Lattice constant c, by material and method

NiSn (P63/mmc)
- expt.: 5.123 Å (NiAs type, 298 K)
- expt.: 5.184 Å (NiAs type)
- expt.: 5.19 Å (NiAs type)
- calculated, r2SCAN: 5.043 Å

GdMn2Si2 (I4/mmm)
- expt.: 10.479 Å (ThCr2Si2 type, powder, X-ray diffraction)
- calculated, PBEsol: 10.26 Å

Nb5Ga4 (P63/mcm)
- expt.: 5.441 Å (diffraction)
- expt.: 5.411 Å (Ga4Ti5 type)
- calculated, r2SCAN: 5.437 Å

rhombohedral AgBiSe2 (R-3m)
- expt.: 19.793 Å (diffraction)
- calculated, PBEsol: 19.28 Å
- calculated, HSE06: 19.88 Å
- calculated, PBE: 19.86 Å
- calculated, r2SCAN: 19.8 Å

NpAsSe (P4/nmm)
- expt.: 8.584 Å (ZrSiS type)
- calculated, PBEsol: 8.17 Å

MgCoGe (P4/nmm)
- expt.: 6.193 Å (X-ray diffraction)
- calculated, PBEsol: 6.114 Å
- calculated, r2SCAN: 6.119 Å

Rb2K4Co2O5 (P42/mnm)
- expt.: 11.722 Å
- calculated, PBE+U: 11.88 Å

MgLaAg (P-62m)
- expt.: 4.37 Å (ZrNiAl type)
- expt.: 4.374 Å (ZrNiAl type)
- calculated, r2SCAN: 4.346 Å

YCoGa5 (P4/mmm)
- expt.: 6.793 Å (HoCoGa5-type tetragonal, single crystal, 296 K, single-crystal X-ray diffraction)
- expt.: 6.805 Å (HoCoGa5 type)
- calculated, PBE: 6.835 Å
- calculated, r2SCAN: 6.76 Å
- calculated, PBEsol: 6.729 Å

colquiriite-type LiCaCrF6
- expt.: 9.72 Å (powder X-ray diffraction)
- calculated, PBEsol: 9.762 Å
- calculated, PBE+U: 9.895 Å

LiFeO2 (I41/amd)
- expt.: 8.742 Å (tetragonal)
- calculated, PBEsol: 8.122 Å

Ba2MnZn2As2O2 (I4/mmm)
- expt.: 19.509 Å (295 K, powder neutron diffraction)
- calculated, r2SCAN: 19.49 Å
- calculated, PBEsol: 19.09 Å

alpha-NaFeO2-type KBiSe2
- expt.: 23.029 Å (298 K, synchrotron powder diffraction)
- calculated, HSE06: 23.12 Å
- calculated, PBE0: 23.15 Å
- calculated, LDA: 22.5 Å
- calculated, PBE: 23.27 Å
- calculated, PBEsol: 22.88 Å

r-BS (R-3m)
- expt.: 20.371 Å (rhombohedral r-BS, hexagonal setting, powder X-ray diffraction)
- calculated, r²SCAN+rVV10: 20.38 Å
- calculated, r²SCAN+D3(BJ): 20.23 Å

stannite Cu2ZnGeSe4
- expt.: 11.06 Å (stannite)
- calculated, LDA: 10.96 Å
- calculated, r2SCAN: 11.19 Å
- calculated, PBE: 11.3 Å
- calculated, PBEsol: 11.1 Å
- calculated, PBE0: 11.29 Å

TbCoGa5 (P4/mmm)
- expt.: 6.809 Å (HoCoGa5 type)
- calculated, PBE: 6.8 Å